DFT (LDA) gives iridium(IV) oxide in P4₂/mnm (uniaxial strain ∥ [001]: +2%) a DOS within ~0.2 eV of E_F of 0.512 states/eV per atom.

AM05 gives Ta5CrC3N3 in Imm2 a computed band gap E_g of 0.00 eV.

DFT-PBEsol gives Sc₂InAl₂N₅ in I4/mmm (uniaxial strain ∥ [001]: +1%) a strain averaged over the two transverse directions of -0.254 %.

DFT-PBE predicts that Pb₂SnTiO₆ in Pmm2 (applied [100]–[001] shear of +4.5%) has a computed band gap E_g of 1.92 eV.

DFT-PBEsol predicts that ScTaGa₂As₂ in F222 (under biaxial strain of +1% in the (100) plane) has a longest Ta–X distance (X = first-shell neighbor) of 2.949 Å and an ε_zz (z normal to the (100) plane) of -0.598 %.

rigid-ion Morse (force field) predicts that TiZr₂O₆ in Immm (under an applied pressure of 2.5 GPa) has a V/N of 10.6 Å^3/atom.

DFT-r2SCAN predicts that TiWRu₂ in P4/mmm (under biaxial strain of -4.5% in the (001) plane) has a lattice parameter a of 2.844 Å, a lattice parameter c of 6.967 Å, a mass per unit volume of 12.79 g/cc, an average nearest-neighbor distance of 2.625 Å, a distance from ruthenium to the closest atom in its first coordination shell of 2.589 Å and a longest Ru–X distance (X = first-shell neighbor) of 3.261 Å.

GW (G₀W₀@PBEsol) predicts that w-BN in P63mc (-2.25% biaxial strain in the (0001) plane, other dimensions held) has a computed minimum direct energy gap of 10.16 eV. Experiment gives BN (hexagonal (layered), P63/mmc) a smallest direct gap of 6.42 eV (film, 300 K, photocurrent excitation spectroscopy).

DFT-r2SCAN gives HfZrTi₂Si₄ in Pmmm a lattice parameter a of 3.757 Å, a lattice parameter b of 4.543 Å, a lattice parameter c of 7.573 Å, a mass per unit volume of 6.137 g/cc, an average nearest-neighbor distance of 2.632 Å and a distance from titanium to the closest atom in its first coordination shell of 2.595 Å.

DFT-r2SCAN predicts that HfZr2GeO8 in Amm2 (at 1.5 GPa) has a computed minimum direct energy gap of 3.263 eV.

EAM (force field) gives Fe₈Co₇Ni in P4/mmm (under biaxial strain of -0.5% in the (001) plane) a V/N of 11.4 Å^3/atom.

B3LYP predicts that trilithium vanadate in Pnma (uniaxial strain ∥ [001]: -1.5%) has a computed minimum direct energy gap of 5.790 eV. When unstrained Li3VO4 (Pmn21) is measured, the optical gap is 3.87 eV (single crystal, UV-visible transmission edge).

DFT-HSE06 predicts that Be₂BiBr in P3m1 (using the Be₂BiI cell parameters) has a computed band gap E_g of 0.00 eV.

DFT-PBE gives SnSSe in P63mc (+1.5% biaxial strain in the (0001) plane, other dimensions held) a computed band gap E_g of 0.59 eV. When SnSSe (alloy, P-3m1) is measured, the band gap is 1.59 eV (nanostructure, diffuse reflectance).

SCAN predicts that TiHf₂NbO₈ in Pmmm (remark: doubtful: it includes the strain energy of another functional's geometry) has a formation enthalpy of -3.42 eV atom⁻¹.

DFT-r2SCAN predicts that Hf₃CN₂ in C2/m (ordered, space group C2/m, 39% unlike pairs) has a DOS within ~0.4 eV of E_F of 0.236 states/eV per atom and a relative energy taking the C2/m atomic ordering with 44% unlike-species pairs as zero of 6.894 meV atom⁻¹.

AM05 predicts that Cs₄Si₃Te₃ in Fmm2 has a DOS within ~0.2 eV of E_F of 0.306 states/eV per atom.

DFT-PBE predicts that Cs₄PCl in P6̄m2 has a V/N of 45.4 Å^3/atom.

SCAN gives TiTa₅Ru₆ in P2/m (under biaxial strain of -3% in the (010) plane) a DOS within ~0.4 eV of E_F of 0.544 states/eV per atom.

DFT-r2SCAN predicts that Ta₂Ga₃ in P4/m has a DOS within ~0.2 eV of E_F of 0.449 states/eV per atom.

DFT-r2SCAN predicts that ScBa₂Ni₃O₇ in Pmmm (under an applied pressure of 8 GPa) has a DOS within ~0.4 eV of E_F of 0.277 states/eV per atom, a spin polarization P close to the Fermi level of -29.69 % and a largest atomic spin magnetic moment of 1.089 μB.

DFT-r2SCAN predicts that Ga₂BiSe₄ in P4/nnc (remark: doubtful) has a m_e* of 0.35 m_0.

DFT-PBEsol predicts that TiWRuCo in P4mm has a magnetic moment of 0.16 μB per atom.

DFT-PBEsol predicts that pyrite-type nickel disulphide (under biaxial strain of +1% in the (001) plane) has a mass per unit volume of 4.800 g/cc, an average nearest-neighbor distance of 2.156 Å, a distance from nickel to the closest atom in its first coordination shell of 2.300 Å, a longest Ni–X distance (X = first-shell neighbor) of 2.345 Å and an ε_zz (z normal to the (001) plane) of -0.967 %. Experimentally, unstrained NiS2 (Pa-3) has a density of 4.45 g/cm³ (pycnometry).